First-principles data

Crystal, Symmetry, System, Functional, Result, experimental value
Si₃Sn, "Fmm2, #42", -, B3LYP, computed minimum direct band gap 1.446 eV, -
MnS₃Sb, "R3̄, #148", (0001) plane strained biaxially by -0.8%, HSE06, computed minimum direct band gap 1.086 eV; largest atomic spin magnetic moment 3.368 μB, -
ilmenite lithium metaniobate, -, -, GW (G₀W₀@PBE), computed minimum direct band gap 5.744 eV, LiNbO3 (R3c): smallest direct gap = 4.12 eV (optical absorption)
Hf₃N₈Si₃, "P6̄, #174", -, PBE0, computed minimum direct band gap 4.180 eV, -
BaO₆SrTi₂, "P4/mmm, #123", (001) plane strained biaxially by +2%, PBE0, computed minimum direct band gap 4.174 eV, "BaO6SrTi2 (alloy, Pm-3m): smallest direct gap = 3.96 eV (film, optical transmittance)"
F₂OPb₂, "C2/m, #12", -, LDA, computed minimum direct band gap 2.667 eV, -
YAlO₃ (yttrium monoaluminate), "R3̄c, #167", -, r2SCAN, computed minimum direct band gap 5.718 eV, -
AsIn₂P, "P3m1, #156", "[0001] axis strained by -1.5%, remaining dimensions unchanged", PW91, computed minimum direct band gap 0.222 eV, -
BeS₂Zn, "P3m1, #156", (0001) plane strained biaxially by +3%, PBEsol, computed minimum direct band gap 2.903 eV, -
AlGa₂P₃, "P3m1, #156", -1.2% axial strain in the [11̄00] direction, GW (G₀W₀@PBE), computed minimum direct band gap 2.792 eV, -
quartz-type germanium(IV) oxide, -, (0001) plane strained biaxially by +2.4%, LDA, computed minimum direct band gap 3.307 eV, "unstrained GeO2 (hexagonal, quartz type, P3121): band gap = 6.6 eV"
GeMoO₆Sr, "P312, #149", "under biaxial strain of -2.25% in the (112̄0) plane, other dimensions fixed", HSE06@PBE, computed minimum direct band gap 3.825 eV, -